Simulation summary

| Crystal | Space group | Case | Method | Remark | Highest zone-center phonon [cm-1] | expt. |
|---|---|---|---|---|---|---|
| pyrite FeS2 | #205 | - | PBEsol | without LO-TO splitting | 443 | highest zone-centre phonon = 430 cm⁻¹ (pyrite, cubic, single crystal, 300 K, micro-Raman) |
| Al3CuPt4 | #123 | - | MACE-MPA-0 (machine-learned potential) | without LO-TO splitting | 310 | - |
| PtRuW2 | #47 | - | MACE-MPA-0 (machine-learned potential) | without LO-TO splitting | 192 | - |
| B2PAs | #26 | (001) biaxial strain, ε = +2.4% | PET-OMat-S (machine-learned potential) | without LO-TO splitting | 728 | - |
| AuLiCs2F6 | #139 | - | r²SCAN | without LO-TO splitting | 595 | - |
| AlZn4Sc | #216 | - | PBEsol | without LO-TO splitting | 285 | - |
| tetragonal GaAgS2 | - | - | PBEsol | without LO-TO splitting | 351 | highest zone-centre phonon = 368.3 cm⁻¹ (E(TO) mode) |
| PtMo2Nb | #131 | - | MACE-MPA-0 (machine-learned potential) | without LO-TO splitting | 181 | - |